With MACE-MPA-0+D3(BJ) (machine-learned potential), we obtain for Ba₄Hf₃S₁₀ (I4/mmm, #139) a volume of 25.3 Å^3/atom.
Calculations on CoTeO (P4/nmm, #129) with PET-OMat-S (machine-learned potential) (remark: doubtful: it relaxed to a cell whose proportions differ from the given one's by over 8%) yield a volume of 20.1 Å^3/atom.
Calculations on BaZnO₂ (P3₁21, #152) with HSE06 yield a volume of 16.9 Å^3/atom. In experiments on it, the volume is 16.84 Å³/atom (diffraction).
Calculations on Cd₃Hg₂ZnTe₆ (Cm, #8) with PBEsol yield a volume of 33.0 Å^3/atom.